Simulation summary

When ordered Na₀.₅Li₁.₅CO₃ [C2/m] (at 4 GPa) is calculated with PBE+D3 (remark: doubtful), the mh* (harmonic average over directions) is 2.690 m_e.
We ran DFT (r2SCAN) on PtNi [P6̄m2] (+3.6% uniaxial strain along [0001], other dimensions held) and found that its D(E) averaged from about 0.2 eV below to about 0.2 eV above EF is 1.271 states/eV per atom, its average Fermi velocity is 2.965 10⁵ m/s, its spin polarization P close to the Fermi level is -70.72 %, its maximum atom-resolved spin moment is 0.936 μB and its uniaxial stress σ (positive in tension) is 11.68 GPa. In experiments on unstrained Ni0.5Pt0.5 (alloy, Fm-3m), the ordered moment is 0.28 μB (for Ni, magnetic diffuse neutron scattering).
We ran rVV10 on TaSSe [R3m] and found that its D(E) averaged from about 0.2 eV below to about 0.2 eV above EF is 0.816 states/eV per atom and its average Fermi velocity is 2.531 10⁵ m/s.
We ran AM05 on SrRuO3 [I4/mcm] and found that its D(E) averaged from about 0.2 eV below to about 0.2 eV above EF is 0.592 states/eV per atom, its spin polarization P close to the Fermi level is -15.12 % and its maximum atom-resolved spin moment is 1.016 μB. Experiment gives SrRuO3 (Pnma) an ordered moment of 1.4 μB (for Ru, at a low temperature, by neutron diffraction, on a powder).
When tin(IV) sulfide [Fd3̄m] is calculated with PET-OMat-S (machine-learned potential), the average volume per atom is 24.2 Å3/atom.
We ran DFT-PBE on SrBaOS [P4/mmm] and found that its cell length a is 4.089 Å, its unit-cell edge length c is 6.138 Å, its ρ is 4.418 g cm⁻³ and its mean nearest-neighbour (NN) spacing is 2.891 Å.
We ran r²SCAN+D3(BJ) on AlB5N3P3 [P3m1] and found that its ρ is 3.130 g cm⁻³, its mean nearest-neighbour (NN) spacing is 1.729 Å, its cell length a is 2.785 Å, its unit-cell edge length c is 17.07 Å and its mean first-shell distance ⟨R⟩ for the Al site is 1.975 Å.
When wurtzite cadmium telluride [P6₃mc] is calculated with DFT (r2SCAN) (remark: without LO-TO splitting), the highest phonon wavenumber at q = 0 (without LO–TO splitting) is 142 cm^-1. In the lab, CdTe (F-43m) shows a highest zone-centre phonon of 141 cm⁻¹ (Raman scattering).
We ran revPBE on CuAl2-type Ta2Ni [I4/mcm] (remark: doubtful: it includes the strain energy of another functional's geometry) and found that its formation energy is -0.23 eV per atom.
When ordered Mg₀.₂₅Cd₀.₂₅Zn₀.₅O [Amm2] (-0.8% uniaxial strain along [010]) is calculated with DFT (r2SCAN), the conduction-band effective mass is 0.23 m_e.
When C14 Al₂Hf [P6₃/mmc] is calculated with DFT-PBEsol, the calculated bandgap energy is 0.00 eV.
When GeBi₂S₂Te₂ [I4̄m2] is calculated with PET-MAD-S 1.6 (machine-learned potential), the average volume per atom is 28.2 Å3/atom.